Computed values

| Formula | Space group | System | Theory | Remark | Result | measured |
|---|---|---|---|---|---|---|
| ordered Cd$_{0.5}$Zn$_{0.5}$Te | #166 | - | DFT-PBEsol | - | volume 24.8 A^3/atom | - |
| TiTaN$_2$ | #123 | (001)-plane biaxial strain: +2.4%, cell clamped out of plane | revPBE | - | frequency of the lowest Γ-point optical mode (negative values denote imaginary frequencies) 131.1 cm-1 | - |
| PtCo$_4$Mn$_5$ | #123 | - | PET-OMat-S (machine-learned potential) | - | volume 12.3 A^3/atom | - |
| CsAu | #221 | - | DFT-PBEsol | - | arithmetic mean of the Voigt and Reuss shear moduli 8.21 GPa; Hill Young's modulus E$_H$ 20.83 GPa; elastic modulus C$_{11}$ 22.29 GPa; elastic modulus C$_{12}$ 11.36 GPa; elastic modulus C$_{44}$ 10.79 GPa | - |
| zinc silicon nitride | #160 | - | DFT-PBE | - | volume 10.8 A^3/atom | - |
| ordered Si$_{2.5}$Ge$_{0.5}$N$_4$ | #6 | ε_[010] = +1.2%, uniaxial | PET-MAD-S 1.6 (machine-learned potential) | - | E$_{strain}$ 2.068 meV atom⁻¹; uniaxial stress (+ tensile, − compressive) 5.311 GPa | - |
| NaBiS2 | R-3m | - | HSE06@PBE | - | computed electronic band gap 2.12 eV | NaBiS2 (alloy, Fm-3m): band gap 1.4 eV (nanostructure, optical absorption) |
| W$_3$O$_5$Se$_4$ | #38 | - | DFT (r2SCAN) | doubtful: it includes the strain energy of another functional's geometry | heat of formation -1.11 eV atom⁻¹ | - |